First-principles data

Q: What does Boltzmann equation in the hybrid HSE06 give for rhombohedral NbCrBa₂O₆ (space group R3̄m) (temperature: 300) (remark: without scattering by spins)?
A: The mean lattice thermal conductivity at 300 K by the Boltzmann equation in HSE06 is 3.27 W/(m K), the lattice thermal conductivity in its worst direction at 300 K by the Boltzmann equation in HSE06 is 3.18 W/(m K) and the ratio of the best direction's lattice thermal conductivity to the worst's at 300 K by the Boltzmann equation in HSE06 is 1.09.

Task: estimate the DFT (r2SCAN) result for the (221) surface of Sr3Ga4O9 (space group Cmm2).
Answer: surface energy 1.23 J/m²

Task: estimate the DFT (r2SCAN) result for the (010) surface of ZnAlAsS (space group Pmn21).
Answer: surface energy 0.45 J/m²

Task: estimate the DFT (r2SCAN) result for orthorhombic BiAu₃Sr₂ (space group Fmmm).
Answer: volume 27.8 Å³ per atom

Q: What does DFT (r2SCAN) give for Magnéli phase tetravanadium heptoxide?
A: The energy of formation is -2.67 eV per atom.
When it is measured, the formation enthalpy is -631 kcal/mol, or -2.49 eV/atom (298 K).

Task: estimate the DFT (r2SCAN) result for the (100) surface plane of orthorhombic SrO₃ (space group Aea2).
Answer: surface energy 0.55 J/m²

Task: estimate the r2SCAN+rVV10 result for the (310) surface of Tb2MgNi2 (space group P4/mbm) (no spin).
Answer: surface energy 1.40 J/m²

Task: estimate the r2SCAN+rVV10 result for the (001) surface plane of monoclinic AlRbP (space group C2/m).
Answer: ionization potential 1.16 eV

Q: What does DFT (r2SCAN) give for tetragonal In₄TiLi₃ (space group P4/mmm)?
A: The energy of formation is -0.31 eV per atom.

Task: estimate the DFT (r2SCAN) result for M-type gadolinium tantalate (space group C2/c).
Answer: volume 12.6 Å³ per atom
Measurements on GdTaO4 (P2/c) find a volume of 12.61 Å³/atom (diffraction).

Q: What does r2SCAN+rVV10 give for tetragonal Hg₄TeS₃ (space group I4̄2m)?
A: The net moment is 0.00 μB per atom.

Q: What does DFT (r2SCAN) give for dolomite calcium magnesium carbonate?
A: The lattice thermal conductivity in its best direction at 300 K by the Boltzmann equation in r2SCAN is 7.66 W/(m K).

Task: estimate the Boltzmann equation in r2SCAN+rVV10 result for orthorhombic SnZrTe₄ (space group Cmc2₁).
Answer: mean width of the phonons, as a share of their frequency, at 300 K by the Boltzmann equation in r2SCAN 1.70 %

Q: What does DFT (r2SCAN) give for hexagonal Al₂ScB₆ (space group P6/mmm)?
A: The volume is 8.9 Å³ per atom.

Task: estimate the hybrid DFT (HSE06) result for trigonal HgGd₂O₄ (space group P3̄m1) (temperature: 300).
Answer: share of the heat-carrying phonons' scattering that is by four-phonon collisions at 300 K by the Boltzmann equation in HSE06 6.9 % and free path beyond which half of the heat is carried at 300 K by the Boltzmann equation in HSE06 49.8 nm

Task: estimate the hybrid DFT (HSE06) result for magnesiochromite (magnesium chromite) (remark: without scattering by spins).
Answer: lattice thermal conductivity along a at 300 K by the Boltzmann equation in HSE06 60.43 W/(m K), lattice thermal conductivity along b at 300 K by the Boltzmann equation in HSE06 60.43 W/(m K), lattice thermal conductivity along c at 300 K by the Boltzmann equation in HSE06 60.43 W/(m K), mean lattice thermal conductivity with one isotope of each element at 300 K by the Boltzmann equation in HSE06 61.61 W/(m K) and lattice thermal conductivity in its best direction at 300 K by the Boltzmann equation in HSE06 60.43 W/(m K)

Task: estimate the DFT (r2SCAN) result for the (101̄) surface plane of monoclinic Lu₃CO₂ (space group C2/c).
Answer: surface energy 1.31 J/m²

Q: What does r2SCAN+rVV10 give for monoclinic Al₂Ca₃P₄ (space group C2/c)?
A: The shear modulus is 41 GPa and the Young's modulus is 100 GPa.

Q: What does DFT (r2SCAN) give for STAS (TaAl₃Sr₃Si₂O₁₄)?
A: The lattice thermal conductivity along a at 300 K by the Boltzmann equation in r2SCAN is 2.13 W/(m K), the lattice thermal conductivity along b at 300 K by the Boltzmann equation in r2SCAN is 2.13 W/(m K), the lattice thermal conductivity along c at 300 K by the Boltzmann equation in r2SCAN is 3.16 W/(m K), the free path beyond which half of the heat is carried at 300 K by the Boltzmann equation in r2SCAN is 13.5 nm, the mean lattice thermal conductivity with one isotope of each element at 300 K by the Boltzmann equation in r2SCAN is 2.49 W/(m K) and the share of the heat-carrying phonons' scattering that is by four-phonon collisions at 300 K by the Boltzmann equation in r2SCAN is 13.8 %.

Task: estimate the DFT (r2SCAN) result for orthorhombic Sn₇Ti₃O₂₀ (space group Cmmm).
Answer: lattice thermal conductivity along a at 300 K by the Boltzmann equation in r2SCAN 15.49 W/(m K), lattice thermal conductivity along b at 300 K by the Boltzmann equation in r2SCAN 14.61 W/(m K), lattice thermal conductivity along c at 300 K by the Boltzmann equation in r2SCAN 18.67 W/(m K), free path beyond which half of the heat is carried at 300 K by the Boltzmann equation in r2SCAN 58.8 nm, mean lattice thermal conductivity with one isotope of each element at 300 K by the Boltzmann equation in r2SCAN 16.62 W/(m K) and share of the heat-carrying phonons' scattering that is by four-phonon collisions at 300 K by the Boltzmann equation in r2SCAN 3.8 %

Task: estimate the Boltzmann equation in r2SCAN, with Ta's mass set to 92.9 result for monoclinic aluminum tantalate (space group C2/m) (temperature: 300, mass of: Ta, mass: 92.9).
Answer: share of the lattice thermal conductivity that is tunnelling between modes at 300 K by the Boltzmann equation in r2SCAN, with one element's mass changed 2.05 %, share of the heat-carrying phonons' scattering that is by four-phonon collisions at 300 K by the Boltzmann equation in r2SCAN, with one element's mass changed 3.0 %, free path beyond which half of the heat is carried at 300 K by the Boltzmann equation in r2SCAN, with one element's mass changed 92.3 nm, lattice thermal conductivity along a at 300 K by the Boltzmann equation in r2SCAN, with one element's mass changed 16.37 W/(m K), lattice thermal conductivity along b at 300 K by the Boltzmann equation in r2SCAN, with one element's mass changed 22.43 W/(m K) and lattice thermal conductivity along c at 300 K by the Boltzmann equation in r2SCAN, with one element's mass changed 16.89 W/(m K)

Q: What does G0W0@r2SCAN give for orthorhombic Pd₂ScBa (space group Pmmn)?
A: The lifetime of electrons at 2 eV by G0W0 is 3.25 fs, the inelastic mean free path of electrons at 2 eV by G0W0 is 0.6 nm, the inelastic mean free path of electrons at 5 eV by G0W0 is 0.3 nm, the lifetime of holes at 2 eV by G0W0 is 7.7 fs and the inelastic mean free path of holes at 2 eV by G0W0 is 1.4 nm.

Q: What does Boltzmann equation in r2SCAN give for orthorhombic perovskite calcium hafnate?
A: The share of the lattice thermal conductivity that is tunnelling between modes at 300 K by the Boltzmann equation in r2SCAN is 10.00 %, the ratio of the best direction's lattice thermal conductivity to the worst's at 300 K by the Boltzmann equation in r2SCAN is 1.17, the lattice thermal conductivity in r2SCAN at 300 K in the worst direction is 4.50 W/(m K), the mean width of the phonons, as a share of their frequency, at 300 K by the Boltzmann equation in r2SCAN is 2.30 % and the mean lattice thermal conductivity at 300 K by the Boltzmann equation in r2SCAN is 4.93 W/(m K).

Q: What does Kwant, on bands from HSE06 with spin-orbit coupling give for orthorhombic BeHg₂Te₃ (space group Cmc2₁)?
A: The peak forward tunnelling current is 4.2 log₁₀ of A/cm², the tunnelling resistance at zero bias is -5.6 log₁₀ of Ω cm² and the tunnelling current at a reverse bias of 0.3 V is 5.55 log₁₀ of A/cm².